DFT results

| formula | symmetry | functional | atomic volume [Å3/atom] | observed |
|---|---|---|---|---|
| dilithium metasilicate (Li₂SiO₃) | C2/m | r²SCAN | 7.5 | Li2SiO3 (Cmc21): volume = 9.83 Å³/atom (298 K, diffraction) |
| Li₃MgCo₄O₈ | R3̄m | r²SCAN+U | 8.4 | - |
| Sr₂RuH₄ | I4/mmm | r²SCAN | 15.0 | - |
| Li₄Ga₃H₁₂(BH₄) | Pmm2 | r²SCAN | 10.6 | - |
| HfAuGa | P6̄m2 | r²SCAN | 18.1 | - |
| Mg₄Fe₇Ge₆ | Im3̄m | PBE | 14.6 | - |
| Tl₂AuNbO₄ | Amm2 | r²SCAN+rVV10 | 16.2 | - |
| MnPt₃Si | P4/nmm | PBE | 15.3 | - |
| Yb3VO5 | P4/ncc | r²SCAN+U | 13.8 | - |
| Si₂BON₃ | P6₁ | r²SCAN | 9.9 | - |
| Y₁₂Os₂Cu₂Ag₃ | Immm | r²SCAN | 25.9 | - |
| indium oxide fluoride (InOF) | Fddd | PBE | 13.2 | volume = 12.48 Å³/atom (diffraction) |